Computed values

| Compound | Space group | Method | Result | expt. |
|---|---|---|---|---|
| MoY2Te3O12 | Pnma, no. 62 | r2SCAN+rVV10 shifted to the HSE06 gap | refractive index n_a at 589 nm 2.07; refractive index along the b axis at 589 nm 2.24; refractive index along the c axis at 589 nm 2.16 | - |
| Zn2BiKCl8 | R-3, no. 148 | r2SCAN shifted to the HSE06 gap + spin-orbit coupling | ordinary index n_o at 589 nm (E ⊥ c) 1.97; refractive index along the c axis at 589 nm 1.98 | - |
| BaLuAgSe2S | Cmcm | r2SCAN+rVV10 shifted to the HSE06 gap | refractive index n_a at 589 nm 2.73; refractive index along the b axis at 589 nm 2.66; refractive index along the c axis at 589 nm 2.69 | - |
| C6H6ClN | Pnma, no. 62 | r2SCAN+rVV10 shifted to the HSE06 gap | refractive index n_a at 589 nm 1.94; refractive index along the b axis at 589 nm 1.92; refractive index along the c axis at 589 nm 1.84 | - |
| NbCuNa2S4 | P-42m, no. 111 | r2SCAN+rVV10 shifted to the HSE06 gap | ordinary index n_o at 589 nm (E ⊥ c) 1.98; refractive index along the c axis at 589 nm 2.22 | - |
| Sn3ULi2Se6 | C2/m, no. 12 | r2SCAN+rVV10 shifted to the HSE06 gap | refractive index along the b axis at 589 nm 3.41; refractive index at 589 nm in a direction 28° from the a axis 3.54; 589 nm refractive index for polarization 46° off the c-axis 3.70 | - |
| KNF5 | C2/m, no. 12 | r2SCAN+rVV10 shifted to the HSE06 gap | refractive index n_a at 589 nm 1.32; refractive index along the b axis at 589 nm 1.40; refractive index n for 589 nm light polarised normal to (001) 1.63 | - |
| YBr | R-3m, no. 166 | r2SCAN+rVV10 shifted to the HSE06 gap | ordinary index n_o at 589 nm (E ⊥ c) 3.23; refractive index along the c axis at 589 nm 4.77 | - |
| Zr2HgBr4 | C2/m, no. 12 | r2SCAN+rVV10 shifted to the HSE06 gap | n(589 nm) nearly ⊥ bc 2.37; 589 nm refractive index for polarization 4° off the c-axis 3.02; refractive index along the b axis at 589 nm 3.56 | - |
| C12H17N3O2 | P-1, no. 2 | r2SCAN+rVV10 shifted to the HSE06 gap | refractive index at 589 nm in a direction 62° from the a axis 1.50; 589 nm refractive index for polarization 30° off the c-axis 1.78; refractive index at 589 nm in a direction 18° from the b axis 2.12 | - |
| BeCdSe2 | Pmn2_1, no. 31 | r2SCAN shifted to the HSE06 gap | refractive index n_a at 589 nm 2.55; refractive index along the b axis at 589 nm 2.67; refractive index along the c axis at 589 nm 2.59 | - |
| CaIrO3-type ZnNaF3 | - | r2SCAN shifted to the HSE06 gap | refractive index n_a at 589 nm 1.46; refractive index along the b axis at 589 nm 1.45; refractive index along the c axis at 589 nm 1.45 | ZnNaF3 (Pnma): refractive index 1.44 (powder, at 589 nm, grain immersion in white light) |
| CdMgRb2As2 | P-4m2, no. 115 | r2SCAN+rVV10 shifted to the HSE06 gap | ordinary index n_o at 589 nm (E ⊥ c) 3.11; refractive index along the c axis at 589 nm 3.07 | - |
| VKRb3Cl6 | R-3c, no. 167 | r2SCAN+U+rVV10 shifted to the HSE06 gap | ordinary index n_o at 589 nm (E ⊥ c) 1.65; refractive index along the c axis at 589 nm 1.66 | - |
| Ti2Mn2LaSr3O12 | P1, no. 1 | r2SCAN+U shifted to the HSE06 gap | 589 nm refractive index for polarization 37° off the c-axis 2.39; refractive index at 589 nm in a direction 49° from the a axis 2.48; refractive index at 589 nm in a direction 44° from the b axis 3.08 | - |
| PuOCl2 | Immm, no. 71 | r2SCAN+rVV10 shifted to the HSE06 gap | refractive index n_a at 589 nm 2.42; refractive index along the b axis at 589 nm 2.03; refractive index along the c axis at 589 nm 1.87 | - |